Simulation summary

## Ti6GaO (R-3)
r2SCAN results
energy of formation: -0.90 eV per atom

## NiAs-type MgTe (P63/mmc), -3% biaxial strain in the (11-20) plane
LDA results
volume: 24.8 Å³ per atom
experimental value: unstrained MgTe (P63mc): volume 32.42 Å³/atom (diffraction)

## K2Li2TiTe4 (C222)
SevenNet-0 (machine-learned potential) results
energy of formation: -0.97 eV per atom

## ordered Ga₀.₇₅Al₀.₂₅P₀.₂₅As₀.₇₅ (No. 25), -3% (001) biaxial strain
PET-OMAD-S (machine-learned potential) results
volume: 21.4 Å³ per atom

## LiNbO3-type MgTiO₃ (No. 161), +2% (101̄0) biaxial strain
LDA results
energy relative to the unstrained cell: 7.824 meV/atom
mean in-plane stress, positive in tension: 6.129 GPa

## Si2CN4 (Aea2)
r2SCAN results
volume: 13.2 Å³ per atom

## ordered RbLaS₀.₅Se₁.₅ (No. 156)
PBEsol results
mean electron mass: 0.66 electron masses

## MgGa₂GeN₄ (No. 25)
PET-MAD-S 1.6 (machine-learned potential) results
volume: 11.6 Å³ per atom

## La3YPd4O10 (Pm)
PBEsol results
static permittivity: 18.9

## ScBi₂S₄Br (No. 12)
PET-MAD-S 1.6 (machine-learned potential) results
shear modulus (Hill average): 21.55 GPa
Young's modulus (Hill average): 52.53 GPa
Poisson's ratio (Hill average): 0.219
longitudinal speed of sound in a polycrystal: 3.277 km/s
transverse speed of sound in a polycrystal: 1.966 km/s
elastic Debye temperature: 221.5 K

## ordered Ga₀.₅Al₀.₅P (No. 156), +2% [112̄0] uniaxial strain
PBEsol results
volume: 20.5 Å³ per atom

## MoSi (No. 198)
r2SCAN results
density of states within about 0.2 eV of the Fermi level: 0.632 states/eV per atom

## pilsenite (Bi₄Te₃)
PBEsol results
shear modulus (Hill average): 22.83 GPa
Young's modulus (Hill average): 57.73 GPa
elastic constant C11: 75.67 GPa
elastic constant C12: 23.38 GPa
elastic constant C13: 30.17 GPa
elastic constant C33: 52.46 GPa

## CdSiPBi (I212121)
CAM-B3LYP results
volume: 26.8 Å³ per atom

## CuNbO₃ (No. 12)
r2SCAN results
remark: without LO-TO splitting
top optical phonon: 884 cm⁻¹

## Li3LaAs2 (P-3m1), on the lattice of Li3LaSb2
r2SCANh results
computed smallest direct gap: 1.829 eV

## MgZnCdSnSe₄ (No. 82)
r2SCAN results
remark: without LO-TO splitting
top optical phonon: 258 cm⁻¹

## Ni₂CuAl (No. 123)
PBEsol results
lowest optical phonon at the zone centre (negative if imaginary): 185.3 cm⁻¹
resistivity from phonons at 300 K (in the basal plane): 10.81 μΩ cm
resistivity from phonons at 300 K (along c): 6.302 μΩ cm
electron-phonon coupling constant λ: 0.110
electrons' mean free path at 300 K: 21.80 nm

## KNaTl2I4 (P2/m), +3% uniaxial strain along [100]
HSE06 results
computed band gap: 3.53 eV

## Sc₃SbS₃ (No. 8)
PBEsol results
energy of formation: -1.24 eV per atom

## LaY2Cu (P4mm)
LDA results
bulk modulus: 50 GPa

## ZnCdHgSe₂Te (No. 8)
r2SCAN+rVV10 results
energy of mixing from Cd2HgSe2Te and Zn2HgSe2Te in the P3m1 structure: -0.452 meV/atom

## SrAuPdSi2 (I-4m2)
HSE06 results
lowest optical phonon at the zone centre (negative if imaginary): 68.32 cm⁻¹

## Na2Hf2O5 (C2/m)
MACE-MPA-0 (machine-learned potential) results
bulk modulus: 47 GPa